{"compound": "GeTiN2O", "space_group": "I4mm", "method": "SevenNet-0 (machine-learned potential)", "atomic volume [A^3/atom]": 14.0}
{"compound": "Ba4Se2STe", "space_group": "Pmmm, #47", "method": "r2SCAN50", "computed band-gap energy [eV]": 4.79}
{"compound": "Cu2CrS4", "space_group": "P-42m, #111", "system": "+1% equibiaxial strain in (001)", "method": "rVV10", "minimum optical phonon frequency ω_min at the Γ point (imaginary modes negative) [1/cm]": 89.60}
{"compound": "MnRh2Ga", "space_group": "Fm-3m", "system": "+1.5% uniaxial strain along [001], other dimensions held", "method": "DFT-PBEsol", "net spin moment [Bohr magnetons per atom]": 1.02}
{"compound": "Ta3NbW2", "space_group": "P4/mmm, #123", "method": "HISS", "remark": "without LO-TO splitting", "maximum zone-center phonon frequency (no LO-TO splitting) [1/cm]": 207}
{"compound": "Ba3Sc4O9", "space_group": "R-3, #148", "system": "+4.5% biaxial strain parallel to (11-20), zero out-of-plane strain", "method": "DFT-r2SCAN", "strain energy [meV/atom]": 52.41, "direction-averaged in-plane stress σ_ip (positive for tension) [GPa]": 11.67}
{"compound": "Ba2Sn3O8", "space_group": "C2/m", "system": "-1.5% biaxial strain in the (001) plane", "method": "DFT-PBEsol", "computed band-gap energy [eV]": 2.27}
{"compound": "indium bismuthide (InBi)", "space_group": "P4/nmm, #129", "system": "shear strain of +1.5% between the [100] and [001] directions", "method": "DFT-PBEsol", "minimum optical phonon frequency ω_min at the Γ point (imaginary modes negative) [1/cm]": 39.97}
{"compound": "ZrTaSnSe6", "space_group": "P3m1, #156", "method": "SCAN+rVV10", "E_f [eV/atom]": -0.85}
{"compound": "Li3TaSSe3", "space_group": "R3m, #160", "method": "DFT-PBEsol", "low-frequency dielectric constant": 4.2}
{"compound": "MgZrRu4", "space_group": "F-43m, #216", "method": "r2SCAN+D3(BJ)-ATM", "atomic volume [A^3/atom]": 15.9}
{"compound": "Mn3Pb", "space_group": "P6_3/mmc, #194", "method": "PBEsol+DMFT", "largest lasting magnetic moment of any d shell in the paramagnetic regime [Bohr magnetons]": 2.158, "maximum equal-time d-shell moment [Bohr magnetons]": 2.773}
{"compound": "MgCdSc8Zr2", "space_group": "I4/mmm, #139", "system": "+1.6% equibiaxial strain in (110)", "method": "r2SCAN+D3(BJ)", "DOS near E_F (about ±0.4 eV) [states/eV per atom]": 1.328, "strain energy [meV/atom]": 5.088, "direction-averaged in-plane stress σ_ip (positive for tension) [GPa]": 2.068}
{"compound": "Zr2VMoGa2", "space_group": "P-4m2, #115", "method": "PET-OMat-S (machine-learned potential)", "remark": "without LO-TO splitting", "maximum zone-center phonon frequency (no LO-TO splitting) [1/cm]": 250}
{"compound": "NaZn2GaO4", "space_group": "I-42m", "system": "-1% biaxial strain in the (110) plane", "method": "HSE12", "computed E_g^dir [eV]": 3.866}
{"compound": "BaCu2HfS4", "space_group": "I222, #23", "system": "uniaxial strain ∥ [100]: -2.4%", "method": "DD-RSH-CAM", "computed band-gap energy [eV]": 3.10}
{"compound": "SrLaAg2Si2", "space_group": "P-3m1, #164", "method": "SevenNet-0 (machine-learned potential)", "E_f [eV/atom]": -0.46}
{"compound": "calcium magnesium silicide (CaMgSi)", "space_group": "F-43m, #216", "method": "PET-OMAD-S (machine-learned potential)", "remark": "without LO-TO splitting", "maximum zone-center phonon frequency (no LO-TO splitting) [1/cm]": 267}
{"compound": "Ba3MgCd2O6", "space_group": "C2, #5", "method": "CAM-B3LYP", "atomic volume [A^3/atom]": 18.8}
{"compound": "La2VNiO6", "space_group": "R-3, #148", "method": "DFT-PBEsol", "remark": "not the ground state", "minimum optical phonon frequency ω_min at the Γ point (imaginary modes negative) [1/cm]": 39.01}
{"compound": "CdZn3S3Te", "space_group": "Cm", "method": "r2SCANh", "computed band-gap energy [eV]": 1.30}
{"compound": "Al4Sn2TeS", "space_group": "I-4, #82", "method": "DFT-PBEsol", "E_f [eV/atom]": -0.15}
{"compound": "Li4CuAsBrCl", "space_group": "Imm2, #44", "method": "DFT-r2SCAN", "computed E_g^dir [eV]": 1.278}
{"compound": "HfSn2GeO8", "space_group": "Imm2, #44", "method": "DFT (LDA)", "computed band-gap energy [eV]": 1.70}
{"compound": "alpha-lithia", "method": "r2SCANh", "computed band-gap energy [eV]": 6.59, "experimental value": "band gap 8.0 eV"}
{"compound": "Mg2CaBN3", "space_group": "P6_3/mmc, #194", "method": "DFT-r2SCAN", "cell parameter a [Å]": 3.841, "cell length c [Å]": 15.70, "mass density [g cm⁻³]": 2.342, "mean nearest-neighbor separation [Å]": 1.759, "shortest Mg–neighbor distance in the first coordination shell [Å]": 2.021, "longest Mg bond length in the first coordination shell [Å]": 2.287}
{"compound": "Cd4SeSPo2", "space_group": "I-4, #82", "method": "vdW-DF2", "atomic volume [A^3/atom]": 36.1}
{"compound": "TiNiCuAl", "space_group": "F-43m, #216", "system": "at 8 gigapascals", "method": "EAM (force field)", "remark": "without LO-TO splitting", "maximum zone-center phonon frequency (no LO-TO splitting) [1/cm]": 290}
{"compound": "TiTaSi", "space_group": "P4/nmm, #129", "method": "TM", "DOS near E_F (about ±0.2 eV) [states/eV per atom]": 0.571}
{"compound": "CaRu2SiP", "space_group": "I4mm, #107", "method": "DFT-PBEsol", "minimum optical phonon frequency ω_min at the Γ point (imaginary modes negative) [1/cm]": 174.9, "ab-plane electron-phonon resistivity at 300 K [micro-ohm cm]": 26.57, "300 K lattice-scattering resistivity along c [micro-ohm cm]": 21.78, "electron-phonon interaction constant lambda": 0.357, "mean free path l_e of conduction electrons at 300 K [nm]": 6.309}
{"compound": "V2PdSi2", "space_group": "Immm, #71", "method": "HSE03", "minimum optical phonon frequency ω_min at the Γ point (imaginary modes negative) [1/cm]": 128.7}
{"compound": "VSi2", "space_group": "Cmcm", "system": "on the lattice of TiSi2", "method": "DFT-r2SCAN", "DOS near E_F (about ±0.2 eV) [states/eV per atom]": 0.486}